* Y2NiBr (Pnma): r2SCAN+rVV10 mean atomic volume 25.4 Å^3/atom
* RbTaWO6 (Imma): r²SCAN mean atomic volume 15.4 Å^3/atom
* r-boron nitride (R3m): r2SCAN+D4 mean atomic volume 8.9 Å^3/atom; vs measured: BN (F-43m): volume 5.91 Å³/atom (diffraction)
* MgInIO₆ (P4₂nm): r2SCAN+rVV10 mean atomic volume 11.5 Å^3/atom
* MgTl (R-3m), spin-restricted: r²SCAN mean atomic volume 25.2 Å^3/atom; vs measured: MgTl (Pm-3m): volume 23.88 Å³/atom (diffraction)
* CaGe2O5 (Pbam): r²SCAN mean atomic volume 10.8 Å^3/atom; vs measured: CaGe2O5 (P1): volume 11.28 Å³/atom (diffraction)
* Rb₂Cd₂O₃ (P2₁/c): r2SCAN+rVV10 mean atomic volume 19.1 Å^3/atom
* Rh₂PbSi (Pmmn): r²SCAN mean atomic volume 17.2 Å^3/atom
* Cs₂Cu(SH)S (C2/m): r2SCAN+rVV10 mean atomic volume 27.9 Å^3/atom
* C₁₁H₉O₁₀ (R3): r²SCAN mean atomic volume 12.0 Å^3/atom
* Au₂ZrBr₆ (C2/m): r2SCAN+rVV10 mean atomic volume 29.9 Å^3/atom
* SmNi2Ge2 (I4/mmm): r²SCAN mean atomic volume 16.3 Å^3/atom